Calculated properties

With PET-OMat-S (machine-learned potential), we obtain for Ta4WCN4 in P3m1 (remark: without LO-TO splitting) a highest Γ-point phonon frequency of 680 cm⁻¹.

With GGA-PBEsol, we obtain for AlAsO4 in P3121 (+4.5% biaxial strain in the (0001) plane, other dimensions held) a CBM effective mass of 0.52 m₀.

When YNbO4 (C2/c) is measured, the volume is 12.36 Å³/atom (diffraction). With GGA-PBE, we obtain for YNbO4 in P-4m2 a mean atomic volume of 11.6 Å³/atom.

Calculations on TaGa3 in I4/mmm (-1% biaxial strain parallel to (001)) with GGA-PBE (remark: without LO-TO splitting) yield a highest Γ-point phonon frequency of 234 cm⁻¹.